DFT results

C2 Ge1 N8 Si3 in Pm | PBE+D2 (remark: doubtful: it includes the strain energy of another functional's geometry) | heat of formation -0.29 eV/atom
NaPF₆ (sodium hexafluorophosphate) in Fm3̄m, (001) face, film 7.8 angstroms in thickness | PBEsol | surface energy 0.09 J/m²
Ga1 Ge8 Si3 in P1, two dopants in close proximity | PBE (remark: doubtful) | energy change ΔE on forming the pair from isolated defects -0.064 eV
(111)-oriented Au3 Li1 surface in Pm3̄m, film 6.9 angstroms in thickness | RPBE+D3 | vacuum work function 4.18 eV
(112̄0)-oriented WZ gallium arsenide surface, film 8.0 angstroms in thickness | PBEsol | surface energy 0.59 J/m²; vs experiment: GaAs (F-43m): surface energy 0.73 J/m² (single crystal, (110) face, indentation bend fracture)
(001)-oriented Co2 Cu1 surface in P2/m, film 6.1 angstroms in thickness | rev-vdW-DF2 | magnetic moment 1.13 Bohr magnetons per atom
InTe in P-6m2, sheet, 1 layer | PBE+D3(BJ) | heat of formation -0.20 eV/atom
C54 TiSi2 in Fddd | PBEsol | volume per atom 13.8 Å^3/atom; vs experiment: volume 14.14 Å³/atom (diffraction)
LiAgCl2 in R-3m, neutral Cl interstitial, 28-atom cell | PBEsol | largest displacement of a host atom 1.624 Å
Ru2Al3 in I4/mmm, Pb substituting for Al (next to 9 Al and 5 Ru), 1 in 15 | PBEsol | cell parameter a 3.092 Å | c 14.50 Å | average of the 14 shortest interatomic distances from the doping site 2.855 Å | change in average atomic volume 3.079 %
Al6 As3 P2 Sb1 in Cm | PET-OMat-S+D3(BJ) (machine-learned potential) | Hill shear modulus 38.40 GPa | E_VRH 98.13 GPa | polycrystalline Poisson's ratio ν (Hill average) 0.278 | calculated Vickers hardness (empirical relation) 5.799 GPa | longitudinal wave velocity of the polycrystalline aggregate 6.005 km s⁻¹ | transverse sound velocity vt of the polycrystalline aggregate 3.332 km s⁻¹
La (lanthanum), (0001)-oriented film, around 12 Å in thickness | LDA | density of states within about 0.2 eV of the Fermi energy 1.891 states/eV per atom
(112̄0)-oriented Cd1 Hg1 S2 surface in P3m1, film 4.2 angstroms in thickness | PBE | mean NN distance 2.476 Å | slab thickness d between the centres of the outermost atoms 2.476 Å | minimum distance between any two atoms 2.471 Å
(010)-oriented As2 In3 P1 surface in Imm2, film 19.2 angstroms in thickness | TPSS | ionization potential 4.90 eV
Fe1 Nb1 O6 Pb2 in Pmm2, nitrogen-for-oxygen substitution (next to 2 Nb), x_N = 8.33% | PBEsol (remark: not the ground state; doubtful: the cells may differ in a second way, such as a distortion that only some of them made, so their differences needn't come from the stated change) | average of the 2 shortest interatomic distances from the doping site 1.950 Å
GaAl3N4 in P3m1, neutral Al vacancy (site 2 of 3), 32-atom cell | PBE+D3(BJ) (remark: doubtful: the moment doesn't fit the electron count, so bands are partly filled on this k-mesh) | net spin magnetization integrated over the cell 1.847 μB | max. atomic spin moment ms 0.374 μB
rock-salt CsF in Fm-3m, (110) surface, 6.3 Å film | LDA | EA 1.25 eV
(100)-oriented monoclinic tungsten diphosphide surface, film 3.7 angstroms in thickness | rev-vdW-DF2 (remark: doubtful: it includes the strain energy of another functional's geometry) | surface energy 1.78 J/m²
willemite-II silicon nitride, aluminum-for-silicon substitution, sublattice concentration 1/12 | PBE+D3(BJ) | net spin magnetization integrated over the cell 1 μB | max. atomic spin moment ms 0.102 μB
(010)-oriented Ge1 Ni2 Si1 surface in P2₁/m, film 5.1 angstroms in thickness | PBE | vacuum work function 4.56 eV
(110)-oriented Cu1 P2 Sn1 surface in I4̄2d, film 3.9 angstroms in thickness | PET-OMAD-S (machine-learned potential) | surface energy 0.76 J/m²
Ge1 O4 Si1 in Cmmm | PET-OMat-S (machine-learned potential) | volume per atom 8.9 Å^3/atom
rhombohedral GeSe in R3m, (11-20) surface, 15.7 Å film | PBEsol | computed min. direct gap 0.604 eV; vs experiment: bulk GeSe (Pnma): smallest direct gap 1.15 eV (single crystal, room-temperature absorption)
YInO₃ (yttrium indium oxide) in R3c, cerium-for-indium substitution, x_Ce = 12.5% | PBEsol | cell parameter a 5.674 Å | c 14.83 Å | average of the 6 shortest interatomic distances from the doping site 2.301 Å | change in average atomic volume 2.040 %